According to SevenNet-l3i5 (machine-learned potential), orthorhombic Fe4Ni3 (space group Immm, orthorhombic) has a K0 of 153 GPa.

According to DFT (PBEsol), Ag2PbGeS4 (space group Fmm2) has an E − E(I-4 ordering) of -36.19 meV atom⁻¹.

At the GFN1-xTB (tight binding) level, 4H-Ge (space group P63/mmc) (-4.5% biaxial strain in the (0001) plane) shows a mean atomic volume of 23.0 Å³/atom. Experiment gives unstrained Ge (Fd-3m) a volume of 22.64 Å³/atom (298 K, diffraction).

According to DFT (PBEsol), rhombohedral ScB4N5 (space group R3m, rhombohedral) has a calculated minimum direct band gap of 2.094 eV.